Calculated properties

Q: What does DFT (PBE) give for HfTiN [Cmmm] (+1.2% axial strain in the [001] direction)?
A: The atomic volume is 14 Å^3/atom.

Task: estimate the PET-OMAD-S (machine-learned potential) result for InAlAsSb [R3m].
Answer: atomic volume 29 Å^3/atom

Q: What does DFT (PBEsol) give for Hg2Cd2O3S [P4/mmm]?
A: The unit-cell parameter a is 3.556 Å, the density is 9.481 g/cc and the mean nearest-neighbor separation is 2.309 Å.

Task: estimate the HSE06 hybrid DFT result for anatase hafnium(IV) oxide.
Answer: calculated min. direct gap 6.314 eV
As measured, HfO2 (monoclinic, P21/c) has a smallest direct gap of 5.61 eV (powder, 300 K, diffuse reflectance).

Q: What does Tersoff (force field) give for ordered Si0.5Ge0.5 [P-3m1] (+2.4% (0001) biaxial strain)?
A: The strain energy per atom is 14.69 meV per atom and the direction-averaged in-plane stress σip (positive for tension) is 4.441 GPa.

Q: What does PET-OMat-S (machine-learned potential) give for RuNi [P4/mmm] (ε = +3% along [100], all other strain components zero)?
A: The lowest Γ-point phonon frequency excluding acoustic modes (imaginary reported as negative) is 167.7 1/cm.

Q: What does MACE-MPA-0 (machine-learned potential) give for CdMnTi2O6 [R3] (+0.75% biaxial strain in the (0001) plane)?
A: The strain energy per atom is 1.380 meV per atom and the direction-averaged in-plane stress σip (positive for tension) is 2.503 GPa.

Task: estimate the DFT (PBEsol) result for CoZnO2 [P3m1] (-2.4% (0001) biaxial strain).
Answer: largest on-site spin moment 2.496 μ_B, strain energy per atom 7.587 meV per atom and direction-averaged in-plane stress σip (positive for tension) -4.008 GPa